According to DFT-PBEsol, rhombohedral Ba2BiTaO6 (R-3) (remark: without LO-TO splitting) has a maximum zone-center phonon frequency (no LO-TO splitting) of 761 cm⁻¹.
At the rigid-ion Morse (force field) level, BaCaSn2O6 (I-42m) (remark: without LO-TO splitting) shows a maximum zone-center phonon frequency (no LO-TO splitting) of 842 cm⁻¹.
According to PET-MAD-S 1.6 (machine-learned potential), tetragonal CuNa2SbI6 (P4/m) (remark: without LO-TO splitting) has a maximum zone-center phonon frequency (no LO-TO splitting) of 137 cm⁻¹.
According to SevenNet-0 (machine-learned potential), tetragonal Mo2Pt2Cu (I4mm) (remark: without LO-TO splitting) has a maximum zone-center phonon frequency (no LO-TO splitting) of 233 cm⁻¹.
According to SevenNet-0 (machine-learned potential), Zn3S2Se (P3m1) (remark: without LO-TO splitting) has a maximum zone-center phonon frequency (no LO-TO splitting) of 290 cm⁻¹.
According to MACE-MPA-0 (machine-learned potential), orthorhombic Ir2NiSi6 (Immm) (remark: without LO-TO splitting) has a maximum zone-center phonon frequency (no LO-TO splitting) of 354 cm⁻¹.
At the PBE+D3 level, wurtzite ZnO (P63mc) (-0.75% uniaxial strain along [11-20]) (remark: without LO-TO splitting) shows a maximum zone-center phonon frequency (no LO-TO splitting) of 528 cm⁻¹. Experimentally, unstrained ZnO (P63mc) has a highest zone-centre phonon of 551.7 cm⁻¹ (single crystal, 10 K, inelastic neutron scattering).
According to PET-MAD-S 1.6 (machine-learned potential), hexagonal MgCdSe2 (P63mc) (at the lattice parameters of MgZnSe2) (remark: without LO-TO splitting) has a maximum zone-center phonon frequency (no LO-TO splitting) of 366 cm⁻¹.